Computed values

Formula	Symmetry	System	Theory	Remark	Result	experiment
K4H2ClBr	P2/m	-	DFT-LDA	-	theoretical band gap Eg 3.48 eV	-
Ni2CuAl3	Cmmm	-	r2SCAN+rVV10	-	volume 12.0 Å^3/atom	-
Cd2MgSSe2	Cmc21	-	r2SCAN+SOC	doubtful: it includes the strain energy of another functional's geometry	formation energy from the elements -1.04 eV per atom	-
NiAu2Ga	Pmmm	-	DFT (PBEsol)	-	near-Fermi-level density of states (DOS, window half-width ≈ 0.2 eV) 0.587 states/eV per atom; avg. Fermi velocity vF 5.120 10⁵ m/s	-
In2O3	Pbcn	-3% biaxial strain in the (010) plane	HLE17	-	theoretical minimum direct energy gap 1.922 eV	unstrained In2O3 (cubic bixbyite, Ia-3): band gap 2.9 eV
Rb2Cu2HfS4	C222	-	TPSS	doubtful: it includes the strain energy of another functional's geometry	formation energy from the elements -1.06 eV per atom	-
ordered Ba0.5Ca0.5Sr2InO	I4/mmm	strained +2.25% in shear between [001] and [100]	r2SCAN meta-GGA	-	theoretical band gap Eg 0.00 eV	-
Al5Hf	Cmmm	-	PET-OMat-S (machine-learned potential)	-	volume 17.0 Å^3/atom	-